DFT-r2SCAN run on Y3GaO in Pnma finished: G-modulus = 34 GPa, Young's modulus (Y) = 90 GPa
DFT-r2SCAN run on full-Heusler ScCo2Ge finished: B0 = 146 GPa
DFT-r2SCAN run on (102)-oriented LiNi2P2 surface in I4/mmm, no spin finished: surface energy γ = 0.98 J m-2
DFT-r2SCAN run on (310)-oriented VTc surface in Pm-3m finished: workfunction = 3.89 eV
DFT-r2SCAN run on Na2BaSi2O6 in P21 finished: magnetic moment per atom = 0.00 μ_B/atom
DFT-r2SCAN run on CaIrSi2 in Cmcm finished: G-modulus = 41 GPa, Young's modulus (Y) = 110 GPa
DFT-r2SCAN run on CuGaO2 in P21 finished: E_form = -1.34 eV atom⁻¹
B3LYP run on Ba8Sr7Bi8PdIn8O48 in P1 finished: calculated band-gap energy = 1.39 eV
DFT-r2SCAN run on LaPtSn in P-62m finished: E_form = -1.16 eV atom⁻¹
r2SCAN+rVV10 run on hexagonal GeO2 finished: cell volume per atom = 13.2 Å³ per atom [experiment: volume = 13.54 Å³/atom (298 K, diffraction)]
r2SCAN+rVV10 run on Ge2Se3 in P21/c, neutral vacancy on the selenium sublattice (V_Se) finished: vacancy-induced change in total magnetic moment = 0.00 Bohr magnetons
DFT-r2SCAN run on Ca3Ni3Ga8 in Immm finished: cell volume per atom = 17.5 Å³ per atom
the study of doping limits (r2SCAN+rVV10, against HSE06's band edges) run on ZnTe finished: n-type dopability limit below the conduction-band minimum (CBM) = 0.52 eV, EF − EV at the p-type doping limit = -0.62 eV, minimum of the electron and hole doping limits = -0.62 eV
DFT-HSE06 run on ordered Ga1.75Al0.25O3 in P-1 (remark: or more) finished: smallest HSE06 direct gap between the first and second conduction bands near the band edge = 3 eV
DFT-r2SCAN run on ilmenite-type ZnSiO3 finished: magnetic moment per atom = 0.00 μ_B/atom
DFT-r2SCAN run on Sc5Rh4Si10 in P4/mbm finished: G-modulus = 64 GPa, Young's modulus (Y) = 165 GPa